First-principles data

## trigonal TaMoN₂ [P3̄m1, no. 164]
SevenNet-l3i5 (machine-learned potential) results
cell volume per atom: 11 Å3/atom

## monoclinic BaMoP₂O₈ [C2/m, no. 12]
PW91 results
cell volume per atom: 15 Å3/atom
observed: volume 14.06 Å³/atom (diffraction)